[r²SCAN] Pd3V [#194], (0001) in-plane biaxial strain of -0.75%: net spin moment = 0.32 μB per atom
[HSE] Bi2SO5 [Cm], at 5 GPa: calculated Eg^dir = 4.270 eV
[GGA-PBEsol] Ta4TiV3Fe4 [P2/m]: electronic density of states near the Fermi level (within about 0.4 eV) = 1.143 states/eV per atom, G_VRH = 86.46 GPa, Young's modulus (Voigt–Reuss–Hill average) = 231.2 GPa, isotropic Poisson ratio (VRH) = 0.337, longitudinal wave velocity of the polycrystalline aggregate = 5.497 km s⁻¹, isotropic aggregate VS = 2.723 km s⁻¹
[PET-OMat-S (machine-learned potential)] Al3Ga3N5P [#25]: atomic volume = 12.5 Å^3/atom
[r²SCAN] CFe2La2Si2 [#12]: d_avg (Fe site to first-shell neighbours) = 1.787 Å
[GGA-PBEsol] tetragonal WO3 [P4/ncc], +1.5% uniaxial strain along [001]: median optical transition energy = 4.511 eV, uniaxial tensile stress (negative in compression) = 2.593 GPa
[HSE] C6Mo2Si3V [#156], +2% uniaxial deformation along [1-100]: calculated band-gap energy = 0.00 eV
[HSE] vacancy-ordered double perovskite Cs2PtCl6 [Fm-3m], +0.8% uniaxial strain along [110]: calculated Eg^dir = 3.455 eV [experimental value: unstrained Cs2PtCl6 (Fm-3m): optical gap = 2.16 eV (powder)]
[DFT-LDA] IOY [#166]: calculated band-gap energy = 1.97 eV
[rSCAN] CuNb13O33 [C2/m], +4.5% biaxial strain in the (100) plane: calculated Eg^dir = 1.499 eV
[HSE] ordered Mn3Si0.5Ge0.5C [#121], (001) in-plane biaxial strain of +3% (remark: doubtful: it relaxed to a cell whose proportions differ from the given one's by over 8%): electronic density of states near the Fermi level (within about 0.2 eV) = 0.340 states/eV per atom, spin polarization near the Fermi level = -25.92 %, maximum spin magnetic moment on a single atom = 3.951 Bohr magnetons, E_strained − E_unstrained = 16.80 meV atom⁻¹, average in-plane stress (tensile positive) = 5.926 GPa
[SevenNet-0 (machine-learned potential)] In6S2OSe6 [Imm2]: compression modulus = 16 GPa
[GGA-PBEsol] Ti3Pt2NiSi3 [Cm]: atomic volume = 15.8 Å^3/atom
[HSE] Te4Ti2Zn [#12]: atomic volume = 24.6 Å^3/atom
[MACE-MPA-0 (machine-learned potential)] NiPtZn7 [#42]: atomic volume = 14.0 Å^3/atom
[GAM] CaGePdSi2 [#107] (remark: doubtful: it relaxed to a cell whose proportions differ from the given one's by over 8%): electronic density of states near the Fermi level (within about 0.2 eV) = 0.270 states/eV per atom
[HSE03+SOC] Ag4Au5Zn [P2/m], -0.5% uniaxial strain along [100]: calculated band-gap energy = 0.00 eV
[HSEsol] C2Cl2FNS [#19]: calculated band-gap energy = 5.15 eV
[r²SCAN] GeIr [#186]: D_calc = 10.63 g cm⁻³, average nearest-neighbor distance = 2.375 Å, lattice parameter a = 3.875 Å, c lattice constant = 6.364 Å, minimum distance from Ir to any other atom = 2.375 Å
[rSCAN] Mo4TaW5 [#123] (remark: doubtful: it includes the strain energy of another functional's geometry): formation energy per atom = -0.03 eV per atom
[r²SCAN] Pd8Zr [#139], pressure: 2 GPa: atomic volume = 15.3 Å^3/atom
[rVV10] Ni2Te6V [#12], pressure: 1.5 GPa: electronic density of states near the Fermi level (within about 0.2 eV) = 0.611 states/eV per atom, spin polarization near the Fermi level = 24.63 %, maximum spin magnetic moment on a single atom = 1.633 Bohr magnetons
[HSE] NiPd4In [Cmmm], at 6 GPa: atomic volume = 14.7 Å^3/atom
[r2SCAN+D3(BJ)-ATM] MgO2Sn [#74]: calculated band-gap energy = 2.03 eV
[PBE+U] Cr3Na4NiO8 [#10]: calculated Eg sampled on the k-grid (possibly larger than the full-zone gap, set to 0 when less than 0.1 eV) = 0.61 eV
[MGGAC] AgLaSe2 [#166] (remark: doubtful): orientationally averaged effective hole mass (harmonic average) = 0.592 m_0
[SevenNet-l3i5+D3(BJ) (machine-learned potential)] SSe7Sn3Zr [#156]: G_VRH = 15.74 GPa, Young's modulus (Voigt–Reuss–Hill average) = 40.11 GPa, C11 = 89.25 GPa, C12 = 33.69 GPa, C13 = 13.58 GPa, C33 = 25.25 GPa
[DFT-LDA] C14H12N2O4 [P-1], at 1.5 GPa (remark: doubtful: it relaxed to a cell whose proportions differ from the given one's by over 8%): electron effective mass m* = 3.35 m_0
[PET-OMat-S (machine-learned potential)] MnNb5Pt4 [#123]: compression modulus = 213 GPa
[GGA-PBEsol] FeNi8Pt3 [#10]: atomic volume = 11.7 Å^3/atom
[HSE] CdGa4P4S [#160], (10-10) in-plane biaxial strain of +0.75%: c lattice constant = 48.85 Å, D_calc = 4.246 g cm⁻³, average nearest-neighbor distance = 2.375 Å, shortest center-to-vertex distance in the Ga coordination polyhedron = 2.310 Å, largest Ga–ligand distance in the first coordination shell = 2.392 Å, εzz (z normal to the (10-10) plane) = -0.463 %
[r²SCAN] TaOsAgO6 [P312]: electronic density of states near the Fermi level (within about 0.2 eV) = 0.242 states/eV per atom, spin polarization near the Fermi level = 99.81 %, maximum spin magnetic moment on a single atom = 1.597 Bohr magnetons